First-principles data

CsNiCl3-type CsCdBr3, +1% [11-20] uniaxial strain by PBE+D3(BJ) => theoretical direct gap E_g,dir 2.926 eV [experiment: unstrained CsCdBr3 (P63/mmc): optical gap = 4.1 eV (experimental value quoted from earlier work)]
tetragonal GaAl2As3 (gallium aluminum arsenide) in I-4m2, lattice fixed to that of GaAl2P3 by DFT-PBE => theoretical direct gap E_g,dir 1.513 eV
β-LiGaO2 by PW91 => theoretical direct gap E_g,dir 3.196 eV [experiment: band gap = 5.6 eV (powder, optical band gap)]
β-quartz SiO2, ε_biax = +1% in the (0001) plane by HSE06@PBE => theoretical direct gap E_g,dir 7.595 eV [experiment: unstrained SiO2 (P42/mnm): optical gap = 8.75 eV (single crystal, 290 K, optical absorption threshold)]
monoclinic Si2GeO6 in C2, ε_biax = +3% in the (001) plane by HSE06@PBE => theoretical direct gap E_g,dir 6.564 eV
tetragonal Sb2OS2 in P4/nmm by HSE06@PBE => theoretical direct gap E_g,dir 0.352 eV
3R-WS2 in R3m by GFN1-xTB (tight binding) (remark: doubtful: it relaxed to a cell whose proportions differ from the given one's by over 8%) => theoretical direct gap E_g,dir 2.160 eV [experiment: smallest direct gap = 2.06 eV (3R, 77 K, A exciton transition energy, exciton binding not added)]
orthorhombic BaSrTiSnO6 in Pmmm, at p = 7.5 GPa by r2SCAN0 => theoretical direct gap E_g,dir 5.671 eV
γ-Si3N4 by r2SCAN+D4 => theoretical direct gap E_g,dir 4.078 eV [experiment: band gap = 4.8 eV (cubic spinel, powder, soft X-ray absorption and emission spectroscopy)]
MoTe2 (molybdenum telluride), sheet by DFT-PBE => theoretical direct gap E_g,dir 1.055 eV
orthorhombic Ga3P2N in Cmc21 by GLLB-SC => theoretical direct gap E_g,dir 2.867 eV
ZnWO4 in P2/c, -0.75% uniaxial strain along [100] by WC => theoretical direct gap E_g,dir 2.848 eV
trigonal PtSnS2Se2 in P3m1 by DFT (LDA) (remark: doubtful: the gap is so narrow that the bands may be crossed or inverted) => theoretical direct gap E_g,dir 0.987 eV
orthorhombic SrH2, ε_biax = -3.6% in the (001) plane by AM05 => theoretical direct gap E_g,dir 3.583 eV
chalcopyrite MgSiP2, +3% equibiaxial strain in (001), other strain components zero by HSE06@PBE => theoretical direct gap E_g,dir 2.030 eV [experiment: unstrained MgSiP2 (chalcopyrite, I-42d): band gap = 2.34 eV (UV-vis-NIR transmittance)]
monoclinic Be2ZnCdO4 (beryllium zinc cadmium oxide) in Pm by DFT-r2SCAN => theoretical direct gap E_g,dir 1.995 eV